compound  symmetry  case  observed  functional  remark  high-frequency dielectric constant
rock-salt LiH  -  r2SCAN-D4 optimized structure  electronic permittivity = 3.61  r2SCAN  -  3.91
spinel Ag2MoO4  -  -  -  r2SCAN0  -  3.99
tetragonal ADA (NH6AsO4)  -  -  -  r2SCAN0  -  2.33
B1 LiF  -  -  electronic permittivity = 1.93 (low temperature)  BLYP  -  2.02
corundum-type Mg4Nb2O9  -  -  -  r2SCAN0  -  3.49
eulytite (Bi4Si3O12)  -  -  -  BLYP  -  4.06
ferroelectric LiNbO3  -  -  electronic permittivity = 4.5 (single crystal, at 1060 nm, square of refractive index at 1.06 um)  BLYP  -  5.14
thenardite (Na2SO4)  -  -  -  HSEsol  -  2.15
perovskite RbMnF3  -  at the r2SCAN-D3 optimized geometry  electronic permittivity = 2.09 (single crystal, infrared reflectivity at room temperature)  HSE06  on the structure from r²SCAN+D3  2.27
zinc-blende AlAs  #216  based on the r2SCAN crystal structure  electronic permittivity = 8.2 (zinc-blende)  HSE06  on the structure from r²SCAN  8.16
t-ZrO2  -  -  electronic permittivity = 4.9 (tetragonal, orientation average)  PBEsol  -  5.59
TbPO4  I41/amd  -  -  HSE06  -  3.02
rutile-type MnF2  -  -  electronic permittivity = 2.25 (rutile, single crystal, along c, infrared reflectivity)  PBE  -  2.85
anglesite (PbSO4)  -  -  -  r2SCAN  -  3.51
Na3AlF6  P21/c  -  -  LDA  -  1.95
3C-SiC  F-43m  -  electronic permittivity = 6.38 (3C, infrared transmission)  HSE06+D3  -  6.32
PbHfO3  Pbam  -  -  BLYP  -  5.79
tetragonal MgF2  -  -  electronic permittivity = 1.9 (rutile)  r2SCAN  -  1.92
ZrSiO4  I41/amd  -  electronic permittivity = 3.84 (zircon, at optical frequencies, approximate)  r2SCAN  -  3.86
FeBr2  P-3m1  on the r2SCAN+U+rVV10 structure  -  r2SCAN+U+rVV10 with independent particles and HSE06's gap  -  4.14
rock-salt RbBr  Fm-3m  -  electronic permittivity = 2.34 (square of refractive index)  r2SCAN+D3  -  2.44
spinel CdCr2S4  #227  -  electronic permittivity = 7.84 (spinel, 79 K)  PBEsol+U  on the crystal relaxed again in that  8.91
rutile TiO2  -  -  electronic permittivity = 7.33 (rutile, low temperature)  BLYP  -  7.88
Ba2ZnWO6  #225  -  -  revPBE  -  4.88
calcite (CaCO3)  -  r2SCAN-D4 optimized structure  electronic permittivity = 2.17 (along c, infrared reflectance)  r2SCAN  -  2.63
KI  #225  based on the r²SCAN-rVV10 crystal structure  electronic permittivity = 2.68 (low temperature)  r2SCAN+rVV10 with independent particles and G0W0's gap  -  2.68
c-Si  -  r2SCAN-D4 optimized structure  electronic permittivity = 11.7 (cubic)  r2SCAN  -  11.7
m-LaNbO4  -  -  -  HSE06  -  4.03
spinel CdIn2S4  -  -  electronic permittivity = 6.5  RPBE  -  7.19
rock-salt KCl  Fm-3m  -  electronic permittivity = 2.1 (table mostly at 300 K)  LDA  -  2.51
CdCl2-type CoCl2  -  -  -  PBEsol  -  11.5
NaBa4Sb3O12  #229  -  -  B3LYP  -  3.81